Computed values

PBEsol gives YMn2Pb2 in I4/mmm (remark: not the ground state) a formation energy from the elements of 0.20 eV/atom. r²SCAN predicts that AgBr6Cs2P in Fm-3m has an effective mass of electrons of 0.25 m₀. PET-OMat-S (machine-learned potential) predicts that Ba4C3Ir2NPt2 in Fmmm has a Hill-averaged shear modulus GH of 35.21 GPa, a VRH-averaged elastic modulus E of 93.05 GPa, a Hill-averaged Poisson ratio of 0.321, a longitudinal sound velocity vl (polycrystalline) of 3.961 km s⁻¹, a polycrystalline transverse sound velocity of 2.032 km s⁻¹ and a θD from elastic constants of 240.8 K. LDA predicts that AgAsIn2S2 in I-4m2 (pressurized to 2 GPa) has a volume of 23.8 Å³/atom. LDA gives ZnAl2TiO6 in R3 an orientationally averaged effective hole mass (harmonic average) of 1.562 m₀. PET-OMat-S+D3(BJ) (machine-learned potential) gives CuN2P in I-42d (-1.6% (110) biaxial strain) a strain energy of 6.418 meV atom⁻¹ and an average in-plane stress (tensile positive) of -6.793 GPa. LDA+SOC predicts that BHfRh2Ru in P4/mmm (remark: doubtful: it includes the strain energy of another functional's geometry) has a formation energy from the elements of -0.66 eV/atom. LDA gives ReWSe3Te in P3m1 an average DOS within approximately ±0.2 eV of the Fermi level of 0.405 states/eV per atom. HSE06 predicts that CSi3Sn4 in P3m1 (ε_biax = +2.25% in the (0001) plane, all other strains zero) (remark: without LO-TO splitting) has a highest optical phonon frequency at Γ of 544 cm⁻¹. LDA predicts that Al3GaSSeTe2 in Cm has an effective mass of electrons of 0.32 m₀. rev-vdW-DF2 gives ZrSn3Se8 in P2/m (remark: doubtful: it includes the strain energy of another functional's geometry) a formation energy from the elements of -0.54 eV/atom. r²SCAN gives Ga4N5Sc in I4/m (remark: doubtful) an orientationally averaged effective hole mass (harmonic average) of 0.553 m₀. LDA gives MoTe2 in P63mc (remark: doubtful: it includes the strain energy of another functional's geometry) a formation energy from the elements of -0.25 eV/atom. As measured, MoTe2 (P21/m) has a formation enthalpy of -84 kJ/mol, or -0.2902 eV/atom (powder, 298.15 K, quoted from O'Hare and Hope). PBEsol predicts that scheelite-type CaMoO4 in I41/a has a Hill-averaged shear modulus GH of 36.48 GPa, a VRH-averaged elastic modulus E of 95.32 GPa, an elastic stiffness c11 of 144.5 GPa, an elastic stiffness c12 of 65.41 GPa, an elastic stiffness c13 of 49.25 GPa and an elastic stiffness c33 of 126.9 GPa. Experimentally, it has a shear modulus of 39.84 GPa (293 K, Hill average from single-crystal elastic constants), a Young's modulus of 103 GPa, a C11 of 144.7 GPa (tetragonal, single crystal, 298 K), a C12 of 66.4 GPa (single crystal), a C13 of 46.6 GPa (tetragonal, single crystal, 298 K) and a C33 of 126.5 GPa (tetragonal, single crystal, 298 K). HSE06 gives Ni2Ge in P63/mmc (-1% biaxial strain in the (11-20) plane) an average DOS within approximately ±0.2 eV of the Fermi level of 0.411 states/eV per atom, a strain energy of 1.721 meV atom⁻¹ and an average in-plane stress (tensile positive) of -2.379 GPa. PBEsol gives In2Al2As3Sb in R3m a bulk modulus B of 57 GPa. MS-PBEl gives NbTiGe in I4/mmm (on the lattice of HfTiGe) an average DOS within approximately ±0.2 eV of the Fermi level of 0.675 states/eV per atom. LDA predicts that Zr2OS in P63/mmc has a formation energy from the elements of -2.28 eV/atom. HSE03 predicts that Mg3O8Zn5 in P3m1 has a calculated E_gap of 2.81 eV. BEEF-vdW predicts that AlIn2N7Sc4 in R3m has an orientationally averaged effective hole mass (harmonic average) of 0.547 m₀. PET-OMat-S+D3(BJ) (machine-learned potential) gives As2CdGeIn2Sb2 in Fmm2 a formation energy from the elements of -0.01 eV/atom. HSE06 predicts that monoclinic Ba2BiO6Sb (under uniaxial strain of +2% in the [100] direction) has a calculated Eg^dir of 3.907 eV. AM05 predicts that GaVO4 (gallium vanadate) in Fd-3m has an orientationally averaged effective hole mass (harmonic average) of 1.870 m₀. MACE-MPA-0 (machine-learned potential) predicts that Cl5Cs2ISn2 in Amm2 (-2% (001) biaxial strain) has a volume of 37.7 Å³/atom.